half-Heusler TaCoSn by DFT-r2SCAN -> calculated smallest direct gap 1.727 eV
K2S2O5 (P21/m) by r2SCAN+rVV10 -> calculated smallest direct gap 3.833 eV
Cd2Zn3S2Se3 (11-20) (R3m), 6.0 Å thick by HISS -> calculated smallest direct gap 3.169 eV
CuC4NH3I (P-1), sheet, 1 layer by mBEEF -> calculated smallest direct gap 0.791 eV; vs lab value: bulk CuC4NH3I (P-1): band gap 2.28 eV (powder, diffuse reflectance)